DFT results

CdO in F-43m | PBE | heat of formation: -1.00 eV per atom; vs measured: CdO (rock salt, Fm-3m): formation enthalpy = -257 kJ/mol (298.15 K, dissolution calorimetry in 37% HCl)
W₂Ta in Fmmm | PBEsol | atomic volume: 16.2 Å³ per atom
Mg₄Al₆O₁₂S in I-43m | SevenNet-l3i5+D3(BJ) (machine-learned potential) | atomic volume: 13.7 Å³ per atom
KNaBiNbO₆ in Pmmm | PBE (remark: without LO-TO splitting) | highest Γ-point phonon frequency: 746 cm-1
Mn₂CO₄ in Fddd | PBE+U | heat of formation: -1.85 eV per atom
Cd₃SeTe₂ in Imm2, (010) in-plane biaxial strain of -0.75% | PBEsol | electron band mass: 0.05 m_0
CSi₇ in Pm | GFN1-xTB (tight binding) | atomic volume: 18.9 Å³ per atom
SnHfO4 in P-421m, +3% uniaxial strain along [110] | rVV10 | calculated minimum direct energy gap: 2.447 eV